HfNiBe2 [Cmcm] was studied in r²SCAN, where its E_f equals -0.30 eV per atom.
LiO₆SiV₂ [C2, no. 5] was studied in r²SCAN+U, where its magnetic moment per atom equals 0.00 μB per atom.
spinel cadmium indium selenide was studied in r²SCAN+rVV10, where its volume equals 26.4 Å^3/atom.
hexagonal lithium iodate was studied in r²SCAN, where its bulk elastic modulus equals 36 GPa. In experiments on LiIO3 (P63), the bulk modulus is 33.53 GPa (hexagonal, 293 K, adiabatic, Hill average from single-crystal elastic constants, ultrasonic pulse).
Au3Se2Br [Cmcm] was studied in r²SCAN+rVV10, where its mass density equals 9.26 g cm⁻³, its E_hull (compound itself excluded from the hull) equals 40 meV per atom and its cohesive energy (E_coh) equals 3.14 eV per atom.
Cs3NiO2(O2)2 [C2/c] was studied in r²SCAN+U, where its E_f equals -1.10 eV per atom.
Within r²SCAN+rVV10, lead tungsten oxide (PbWO₄) [I4₁/amd, no. 141] is found to have an E_f of -2.04 eV per atom. When PbWO4 (tetragonal, I41/a) is measured, the formation enthalpy is -1121 kJ/mol.
UPtAs (uranium platinum arsenide) [F-43m, no. 216] was studied in r²SCAN, where its magnetic moment per atom equals 0.00 μB per atom.
RbTiF₅ (rubidium titanium fluoride) [Imma, no. 74] was studied in r²SCAN+U, where its mass density equals 3.29 g cm⁻³.
Within r²SCAN+U+rVV10, brannerite-type manganese(II) metavanadate is found to have a mass density of 4.22 g cm⁻³ and an E_hull (compound itself excluded from the hull) of -33 meV per atom.
As₂Cl₁₂Mg₃ [P3, no. 143] (gap: HSE06) was studied in the Bethe-Salpeter equation (on r²SCAN's bands, from HSE06's gap), where its optical gap (first bright exciton, based on the HSE06 fundamental gap) equals 3.62 eV.
Within r²SCAN+U, SrMn₃O₄ (strontium manganese oxide) [Pmmm, no. 47] is found to have a calculated band gap of 1.47 eV.
Within PET-OMat, by heating in classical dynamics, Cl₉F₂Mn₂Na₇ [C2/m, no. 12] (temperature: 800) is found to have a first structural phase transition temperature (change in average-structure symmetry, MD with a universal MLIP) of 275 K.
NaCrSe₂ (sodium chromium selenide) [R-3m, no. 166] was studied in r²SCAN+rVV10, where its volume equals 20.4 Å^3/atom. Measurements on it find a volume of 20.50 Å³/atom (300 K, diffraction).
Within r²SCAN+U, Mn₂Mo₂O₉ (manganese molybdenum oxide) [R-3, no. 148] is found to have a volume of 20.5 Å^3/atom.
Within GGA-PBE, Rh₃Ga intermetallic [I4/mmm, no. 139] is found to have a mass density of 11.14 g cm⁻³, an E_hull (compound itself excluded from the hull) of 14 meV per atom, a cohesive energy (E_coh) of 5.27 eV per atom and a DOS at the Fermi level of 0.74 per eV per atom.
Dy2ReOsB4 [Pmc21] was studied in GGA-PBE, where its mass density equals 12.27 g cm⁻³ and its DOS at the Fermi level equals 0.55 per eV per atom.
Within r²SCAN, Ti3MnC3N [Pm-3m] is found to have an E_f of -0.92 eV per atom.
Within r²SCAN+rVV10, LiIrF₄ (lithium iridium fluoride) [P2₁/c, no. 14] is found to have a mass density of 6.97 g cm⁻³, an E_hull (compound itself excluded from the hull) of 62 meV per atom and a cohesive energy (E_coh) of 4.22 eV per atom.
Cl₄FRb₂V [P4/mmm, no. 123] was studied in r²SCAN+U, where its volume equals 28.3 Å^3/atom.
Within r²SCAN, TcRhSi₂ (technetium rhodium silicide) [Fm-3m, no. 225] is found to have a calculated band gap of 0.00 eV.
tetragonal ZrOS [P4/nmm] was studied in r²SCAN, where its mass density equals 5.60 g cm⁻³. When ZrOS (cubic, P213) is measured, the density is 4.87 g/cm³.
Within r²SCAN+rVV10, LaMnBiO [P4/nmm] is found to have a volume of 22.1 Å^3/atom.
tetragonal BaTiO3 [P4mm] was studied in r²SCANh, where its volume equals 12.9 Å^3/atom. In the lab, it shows a volume of 12.81 Å³/atom (298 K, diffraction).